Calculated properties

According to B3LYP, corundum-type Ti₂O₃ (R3̄c) has an average volume per atom of 10.8 A^3/atom. Measurements on it find a volume of 10.53 Å³/atom (diffraction).
At the r2SCAN, corrected for spin-orbit coupling level, Tl6SeI4 (P4/mnc) shows a formation enthalpy of -0.61 eV/atom. Measurements on it find a formation enthalpy of -609.7 kJ/mol (298 K, EMF).
According to AM05, antifluorite Mg2Sn (Fm-3m) has an average volume per atom of 25.7 A^3/atom. Experimentally, Mg2Sn (Fm-3m) has a volume of 25.73 Å³/atom (diffraction).
According to r2SCAN+rVV10, vacancy-ordered double perovskite Rb2TeBr6 (Fm-3m) has a calculated minimum direct band gap of 2.33 eV.
At the revPBE level, cubic perovskite SrGeO₃ shows a unit cell dimension a of 3.881 Å.
According to revTPSS, CrF₃ (R3̄c) has an average volume per atom of 12.3 A^3/atom.
At the rVV10 level, B2 RuAl (Pm3̄m) shows an average volume per atom of 13.8 A^3/atom. Experimentally, RuAl (Pm-3m) has a volume of 13.39 Å³/atom (diffraction).
At the HSE06 with spin-orbit coupling level, CuP₂ (P2₁/c) (r²SCAN-relaxed geometry) shows a calculated energy gap of 1.52 eV. Experimentally, it has a band gap of 1.55 eV (optical absorption edge at room temperature).
According to r2SCAN+D3, Sr-åkermanite (Sr₂MgSi₂O₇) (P4̄2₁m) has an average volume per atom of 13.7 A^3/atom. Experiment gives it a volume of 13.81 Å³/atom (293 K, diffraction).
At the r2SCANh level, rhombohedral CsGeCl3 (R3m) shows an average volume per atom of 32.7 A^3/atom.
According to hybrid DFT (HSE06), Cd₄P₂I₃ (Pbca) has an average volume per atom of 29.7 A^3/atom. As measured, it has a volume of 28.83 Å³/atom (diffraction).
At the AFQMC, under hydrostatic pressure level, NaCl-type BaO (r²SCAN-relaxed geometry) (remark: in a supercell of 8 atoms, carried to the infinite crystal by the RPA) shows a bulk modulus B0 of 78 GPa. In the lab, it shows a bulk modulus of 73.97 GPa (rock salt, 296 K, adiabatic, Hill average of single-crystal constants, ultrasonic pulse).